Within PET-OMat-S (machine-learned potential), Pd₂Pt₄GeSi₂ (Immm, no. 71) is found to have a shear modulus (VRH average) of 50.09 GPa, an E_Hill of 137.0 GPa, a Poisson's ratio νH in the Hill approximation of 0.367, a longitudinal sound speed in the polycrystalline material of 4.316 km/s, a shear sound speed (polycrystalline) of 1.977 km/s and a θD from elastic constants of 262.4 K. zinc metasilicate (Ibam, no. 72) (-0.75% uniaxial strain along [100]) was studied in r2SCAN, where its cell volume per atom equals 13.9 Å3/atom. When unstrained ZnSiO3 (C2/c) is measured, the volume is 11.05 Å³/atom (diffraction). SnTi₂PbO₆ (P4/mmm, no. 123) was studied in revPBE (remark: doubtful: it includes the strain energy of another functional's geometry), where its heat of formation equals -2.12 eV per atom. ordered Zr₀.₅Ti₀.₅MoSi₄ (Pm, no. 6) was studied in r2SCAN+rVV10 (remark: doubtful: it includes the strain energy of another functional's geometry), where its heat of formation equals -0.36 eV per atom. VTi₂TaSi₄ (Pmmm, no. 47) was studied in WC, where its density of states N(E) averaged over approximately EF ± 0.2 eV equals 0.547 states/eV per atom. Within HSE06@PBE, a 2D sheet of antimony triiodide (-1.6% biaxial strain in its plane) is found to have a CBM depth below vacuum of 3.63 eV. V₃Ti₄N₇ (C2/m, no. 12) (-1% uniaxial strain along [100]) was studied in PBEsol, where its density of states N(E) averaged over approximately EF ± 0.4 eV equals 0.477 states/eV per atom, its E_strain equals 1.170 meV per atom and its stress along the uniaxial loading direction (positive for tension) equals -4.131 GPa. Within HSE06@PBE, a 2D sheet of SnBrI (on the lattice of PbBrI) (remark: doubtful) is found to have an IP of 6.71 eV. CuLi₂ (R3m, no. 160) was studied in PBE, where its cell volume per atom equals 14.2 Å3/atom. octalithium stannate (R-3, no. 148) (+2% biaxial strain in the (10-10) plane) was studied in PET-OMat-S (machine-learned potential), where its E_strain equals 4.203 meV per atom and its ⟨σ∥⟩ (tension positive) equals 3.605 GPa. lutetium tantalate (Pc, no. 7) was studied in PBE, where its calculated energy gap equals 3.62 eV. Within LDA, CuBiSbCl (P3m1) is found to have a cell volume per atom of 28.4 Å3/atom. Within PBE, ordered Sn₀.₂₅Si₀.₇₅ (C2/m, no. 12) is found to have a theoretical density of 3.549 g/cm3, a nearest-neighbor distance averaged over all atoms of 2.442 Å, a lattice parameter along the a axis of 15.23 Å, a unit-cell edge length b of 3.970 Å, a unit-cell edge length c of 7.085 Å and a β angle of the conventional unit cell of 117.6 degrees. lead hafnate (Pm-3m, no. 221) (on the lattice of PbRuO3) was studied in MACE-MPA-0 (machine-learned potential) (remark: without LO-TO splitting), where its highest optical phonon frequency at Γ equals 705 cm-1. ordered Mg₀.₂₅Cd₀.₂₅Zn₀.₅S (P3m1, no. 156) (-2% biaxial strain in the (0001) plane) was studied in HSE06, where its calculated energy gap equals 2.62 eV. InCoFeMn (F-43m, no. 216) was studied in PET-OMat-S (machine-learned potential) (remark: without LO-TO splitting), where its highest optical phonon frequency at Γ equals 239 cm-1. Ni₃CoGe₂Si₂ (Pm, no. 6) was studied in MACE-MPA-0 (machine-learned potential) (remark: without LO-TO splitting), where its highest optical phonon frequency at Γ equals 355 cm-1. Within PBE, alpha-Si3N4 (P31c) (+0.8% biaxial strain in the (11-20) plane) is found to have an E_strain of 1.851 meV per atom and a ⟨σ∥⟩ (tension positive) of 3.505 GPa. Within LDA, NiAu₂PtSi₄ (Pm, no. 6) is found to have a calculated energy gap of 0.00 eV. ZrNbPb₂O₆ (Fm-3m, no. 225) was studied in MACE-MPA-0 (machine-learned potential), where its longitudinal sound speed in the polycrystalline material equals 5.192 km/s, its shear sound speed (polycrystalline) equals 2.352 km/s and its θD from elastic constants equals 325.0 K. Be₃CdS₂Se₂ (P3m1, no. 156) was studied in PBEsol, where its directionally averaged hole effective mass (harmonic mean) equals 0.642 m_e. BiTiBaNaO₆ (F-43m, no. 216) (at 6 GPa) was studied in r2SCAN+D3(BJ)-ATM, where its calculated smallest direct gap equals 1.618 eV. Ba2FeSnO6 (Cmmm) was studied in PBE, where its density of states N(E) averaged over approximately EF ± 0.4 eV equals 0.103 states/eV per atom, its maximum local spin moment equals 3.373 μ_B and its energy per atom referenced to the P4/mmm structure equals -2.62 meV per atom. Within r2SCAN, AuSbW2O8 (P2) is found to have a calculated smallest direct gap of 1.628 eV.